Ag12Sn3Sb in Pmm2, uniaxially strained by +1.6% along [001] | DFT-PBEsol | DOS within ~0.4 eV of EF: 0.261 states/eV per atom | ΔE vs. the undeformed cell: 0.825 meV per atom | uniaxial stress (+ tensile, − compressive): 0.872 GPa
wurtzite CdTe | PBE+D3(BJ) | V/N: 35.0 Å³ per atom; vs lab value: CdTe (F-43m): volume = 34.01 Å³/atom (diffraction)
2H-WTe2 | r²SCAN+rVV10 | C33: 44.38 GPa | C44: 19.09 GPa | ν_VRH: 0.182
Ca2YTaF12 in C222 | PET-MAD-S 1.6 (machine-learned potential) | V/N: 13.0 Å³ per atom
ordered In0.25Ga0.75Sb in P-4m2 | DFT-PBEsol | V/N: 30.1 Å³ per atom
Ta2S5 in Cmmm, at 4.5 GPa | DFT-PBEsol | DOS within ~0.2 eV of EF: 0.538 states/eV per atom
W3Mo in P2/m, +1.5% uniaxial strain along [100], other dimensions held | DFT-PBE | DOS within ~0.2 eV of EF: 0.492 states/eV per atom
Sr3CuFe2O6 in P4/mmm, -0.8% biaxial strain in the (001) plane | PET-OMat-S (machine-learned potential) | V/N: 13.9 Å³ per atom
ordered Cd0.875Hg0.125S in Cm, under biaxial strain of -2% in the (010) plane | Stillinger-Weber (force field) | ΔE vs. the undeformed cell: 8.308 meV per atom | average in-plane stress (σxx + σyy)/2 (tensile > 0): -2.716 GPa
Sn2NCl in R-3m | DFT (LDA) | DOS within ~0.2 eV of EF: 0.231 states/eV per atom | average vF: 6.216 10⁵ m/s | modulus of rigidity (Hill average): 20.74 GPa | E_Hill: 56.42 GPa | C11: 85.86 GPa | C12: 36.82 GPa
Sr2TiSnO6 in P4/mmm | MACE-MPA-0 (machine-learned potential) | modulus of rigidity (Hill average): 94.28 GPa | E_Hill: 235.1 GPa | C11: 286.2 GPa | C12: 86.16 GPa | C13: 87.34 GPa | C33: 300.6 GPa
Li4CaCdSn2 in R-3m | revPBE | DOS within ~0.2 eV of EF: 0.270 states/eV per atom
SrBiNO2 in I4/mcm | DFT-PBEsol | formation enthalpy: -1.04 eV per atom
Cs2NaAuCl6 in I4/mmm, +1.2% biaxial strain in the (110) plane | HSE06@PBE | calculated E_gap: 2.23 eV
PbCaVO4 in I4mm | DFT-PBE (remark: doubtful: it includes the strain energy of another functional's geometry) | formation enthalpy: -2.17 eV per atom
Cs3La3Si2Br4 in Cc, lattice parameters set to Cs3La3Si2I4 values | DFT-PBE | calculated E_gap: 0.62 eV